{"compound": "Ca2Pd4SiGeP2", "space_group": "Amm2", "method": "HSE06", "calculated band gap [eV]": 0.00}
{"compound": "Cd6Te5Se", "space_group": "Cm", "method": "r²SCAN0", "calculated band gap [eV]": 2.27}
{"compound": "InAl2P2As", "space_group": "I-4m2", "system": "uniaxially strained by -3.6% along [110]", "method": "HSEsol", "calculated band gap [eV]": 1.75}
{"compound": "NaIn2GaCl4 (sodium indium gallium chloride)", "space_group": "P2/m", "method": "GW (G0W0 from r²SCAN)", "calculated band gap [eV]": 2.63}
{"compound": "CoPdCu2N (cobalt palladium copper nitride)", "space_group": "P4/mmm", "method": "OFR2", "calculated band gap [eV]": 0.00}
{"compound": "CsBC", "space_group": "P63/mmc", "method": "r²SCAN+D3(BJ)", "calculated band gap [eV]": 0.15}
{"compound": "Fe2Si (iron silicide)", "space_group": "P-3m1", "system": "+0.75% [0001]/[11-20] shear strain", "method": "HSE12s", "calculated band gap [eV]": 0.00}
{"compound": "Fe-Pd-Pt compound FePdPt2", "space_group": "P4/mmm", "system": "uniaxially strained by +1.5% along [110]", "method": "PBEsol", "calculated band gap [eV]": 0.00}
{"compound": "Ag-Ga-Al compound Ag2GaAl2", "space_group": "P-3m1", "method": "HSE06", "calculated band gap [eV]": 0.00}
{"compound": "BeCdZnS3", "space_group": "Cm", "method": "HSE06", "calculated band gap [eV]": 2.92}
{"compound": "GaBAs2", "space_group": "R3m", "system": "(10-10) plane strained biaxially by -0.5%", "method": "SOGGA11-X", "calculated band gap [eV]": 2.74}
{"compound": "MgLiVO4", "space_group": "Cmcm", "method": "MS0", "calculated band gap [eV]": 3.72, "measured": "band gap = 3.43 eV (powder, UV-Vis diffuse reflectance)"}
{"compound": "Ti4C5 (titanium carbide)", "space_group": "I4/m", "method": "HSE06", "calculated band gap [eV]": 0.00}
{"compound": "Zn-Au-Cu compound Zn4AuCu", "space_group": "P4/mmm", "method": "r²SCAN+rVV10", "calculated band gap [eV]": 0.00}
{"compound": "In2Ga2S3Se", "space_group": "Cm", "system": "(100) plane strained biaxially by +3%", "method": "rVV10", "remark": "doubtful: the gap is so narrow that the bands may be crossed or inverted", "calculated band gap [eV]": 0.10}
{"compound": "Ga2Al2PN3", "space_group": "Pmm2", "method": "HISS", "calculated band gap [eV]": 0.98}
{"compound": "HfTiRuPtSb2", "space_group": "Cc", "method": "DSH+SOC", "calculated band gap [eV]": 1.34}
{"compound": "Mg3Hg3S4Se2", "space_group": "P4mm", "method": "HSE06", "calculated band gap [eV]": 0.00}
{"compound": "Pd3TeSe5", "space_group": "R3", "method": "r²SCAN+D3(BJ)", "calculated band gap [eV]": 0.00}
{"compound": "Ba2CoO3", "space_group": "Immm", "method": "r²SCAN", "calculated band gap [eV]": 0.00}
{"compound": "TiTa3Nb2C6 (titanium tantalum niobium carbide)", "space_group": "P3m1", "method": "vdW-DF3-opt2", "calculated band gap [eV]": 0.00}
{"compound": "Rh3P3I5Br", "space_group": "P31m", "method": "vdW-DF2", "calculated band gap [eV]": 0.00}
{"compound": "Cd3Hg3Se2S4", "space_group": "Cm", "method": "HISS", "calculated band gap [eV]": 1.46}
{"compound": "Ag", "space_group": "Fm-3m", "system": "-2% uniaxial strain along [110]", "method": "HSE12s", "calculated band gap [eV]": 0.00, "measured": "unstrained Ag (Fm-3m): band gap = 0 eV (a metal, no gap)"}
{"compound": "BaV2As2O11", "space_group": "R-3m", "method": "DD-PBE0", "calculated band gap [eV]": 1.80}
{"compound": "In4AlAs4Sb", "space_group": "R3m", "system": "+0.75% [1-100]/[11-20] shear strain", "method": "PBEsol", "calculated band gap [eV]": 0.00}
{"compound": "Mg-Hf-Rh-Zn compound MgHfRh4Zn2", "space_group": "P4/mmm", "method": "HSE06", "calculated band gap [eV]": 0.00}
{"compound": "Mg-La-Cu-Ag compound Mg6La4CuAg", "space_group": "Fmm2", "method": "BEEF-vdW", "calculated band gap [eV]": 0.00}
{"compound": "NiSi2 (nickel silicide)", "space_group": "Pnnm", "method": "PBEsol", "calculated band gap [eV]": 0.00}
{"compound": "LuNi2Si2", "space_group": "I4/mmm", "system": "+2% uniaxial strain along [100], other dimensions held", "method": "PBEsol", "calculated band gap [eV]": 0.00}
{"compound": "MgHg3SeTe3", "space_group": "Amm2", "method": "HSE06", "calculated band gap [eV]": 0.30}
{"compound": "ZrAl2Ge (zirconium aluminum germanide)", "space_group": "I4/mmm", "method": "HSEsol", "calculated band gap [eV]": 0.00}